Computed values

## tetragonal CrNi6Al in P4/mmm
DFT-r2SCAN results
CIELAB lightness L*: 86
colour parameter a*: 0.00
color parameter b*: 4
CIELAB chroma C*: 4

## monoclinic BiScO3 in P2_1/c
DFT-r2SCAN results
electron effective mass m*: 0.64 m0

## Ca3In2Si4 in C2/m
DFT-HSE06 results
calculated E_gap: 0.00 eV

## cubic Y3Mg3C in Fd-3m
DFT-r2SCAN results
closest Y–C contact distance: 2.57 Å
Mg–Mg nearest-neighbor distance: 2.95 Å

## C20H38N2O8 in P-1
r2SCAN+rVV10 results
first-order pressure coefficient of the electronic gap: -65.8 meV/GPa
calculated band gap volume deformation potential: 0.84 eV
calculated derivative of the smallest direct gap with respect to ln V: 0.76 eV
bulk modulus: 12.7 GPa

## Mn2ZnC in P63/mmc
DFT-r2SCAN results
max. atomic-sphere spin moment m_s: 2.55 μ_B
avg. spin splitting (VBM − 1 eV to VBM): 0.041 eV
mean spin splitting ⟨ΔE_s⟩ of the empty bands (lowest 1 eV): 0.029 eV
maximum current spin polarization: 0.0 %
energy by which the best altermagnetic configuration is favored over the best non-altermagnetic one: 3.4 meV per magnetic atom

## monoclinic KH4C2PO6 in P2_1
DFT-r2SCAN results
volume per atom: 10.9 Å³ per atom
lab value: volume 10.80 Å³/atom (90 K, diffraction)

## monoclinic CsNp(SO4)2 in P2_1/c
r2SCAN shifted to the HSE06 gap results
static refractive index n(0): 1.65
ε_∞: 2.71
refractive index n (λ = 589 nm): 1.66
zero-frequency electronic birefringence Δn(0): 0.021
birefringence at a wavelength of 589 nm: 0.021
Abbe's number: 70

## tetragonal La2Zn7Al in P-4m2
DFT-r2SCAN results
volume per atom: 19.5 Å³ per atom

## triclinic C10H7Fe2NO7Se2 in P-1
r2SCAN+rVV10 results
E_f: -0.47 eV atom⁻¹

## Cu4AuGe in Imma
DFT-r2SCAN results
absorption cross section per unit volume of a small sphere in water from 400 to 700 nm: 20 μm²/μm³
absorption cross section per unit volume of a small sphere in water from 700 to 1350 nm: 2.7 μm²/μm³

## monoclinic TiTa6Ru2 in C2/m
DFT-r2SCAN results
ε_2^inter(3 eV): 20
ε_2^inter(5 eV): 14

## La2FeInO6 in P21/c
r2SCAN+U results
C46: -4.2 GPa

## triclinic C17H21NO in P-1
r2SCAN+rVV10 results
ΔE_hull: 106 meV per atom
cohesive energy: 4.83 eV atom⁻¹
ρ: 1.33 g/cm³

## tetragonal NiPt in I4_1/amd
DFT-r2SCAN results
C11: 289 GPa
C12: 214 GPa
C13: 186 GPa
C33: 350 GPa
C44: 88.1 GPa
C66: 123 GPa

## orthorhombic FePtAl in Cmcm
DFT-r2SCAN results
shear modulus G: 76.3 GPa
modulus of elasticity: 201 GPa
Poisson's ratio: 0.32
ρ: 11.3 g/cm³
bulk modulus: 186 GPa
universal elastic anisotropy index: 1.6

## CaMg2Ag3 in P4/mmm
DFT-r2SCAN results
ε_2^inter(0.5 eV): 95
ε_2^inter(0.75 eV): 39
ε_2^inter(1 eV): 28
ε_2^inter(1.25 eV): 20
ε_2^inter(1.5 eV): 15
ε_2^inter(2 eV): 8.9

## orthorhombic PdPt14Ga in Amm2
DFT-r2SCAN results
palladium 4d density of states at the Fermi energy per eV per palladium atom: 1.36
platinum 5d density of states at the Fermi energy per eV per platinum atom: 1.55
gallium 4s density of states at the Fermi energy per eV per gallium atom: 0.11
gallium 4p density of states at the Fermi energy per eV per gallium atom: 0.15

## monoclinic ZrSbSe4 in C2/m
r2SCAN+rVV10 results
zirconium 4d density of states at the Fermi energy per eV per zirconium atom: 0.45
antimony 5s density of states at the Fermi energy per eV per antimony atom: 0.37
antimony 5p density of states at the Fermi energy per eV per antimony atom: 0.037
selenium 4p density of states at the Fermi energy per eV per selenium atom: 0.30

## cubic NaRa2ReO6 in Fm-3m
DFT-r2SCAN results
volume per atom: 15.0 Å³ per atom

## hexagonal CaCu2Al3 in P6/mmm
DFT-r2SCAN results
unscreened Drude plasma frequency ħω_p: 5.53 eV
first (lowest) plasmon energy: 14.65 eV
−ε_1/ε_2 at 633 nm: 0.29
solar absorptance of an opaque sample: 36 %
luminous transmittance T_lum for a 10 nm thin film: 19 %
width of the hyperbolic region: 0.00 eV

## monoclinic Sb2TeS2 in C2/m
r2SCAN+rVV10 results
per-atom electron population of the occupied Sb(5s) states: 1.9
antimony 5s band centre (filled states only, valence band top at zero): -8.68 eV
per-atom electron population of the occupied Sb(5p) states: 2.5
per-atom electron population of the occupied Te(5s) states: 1.9
tellurium 5s band centre (filled states only, valence band top at zero): -10.84 eV
per-atom electron population of the occupied Te(5p) states: 4.3

## orthorhombic Ag3AsSe4 in Pmn2_1
r2SCAN+rVV10 results
average Bader charge of Ag: 0.33 e
average Bader charge of As: 0.64 e
average Bader charge of Se: -0.41 e

## Sc5InSi2 in I4/mcm
DFT-r2SCAN results
indium electric field gradient (V_zz): 0.30 ×10²¹ V/m²
EFG asymmetry parameter η at the In site: 0.00
unsigned quadrupole coupling constant (QCC) of In: 5.51 MHz
In NQR frequency ν_NQR (highest line): 0.918 MHz
silicon electric field gradient (V_zz): 2.69 ×10²¹ V/m²
EFG asymmetry parameter η at the Si site: 0.14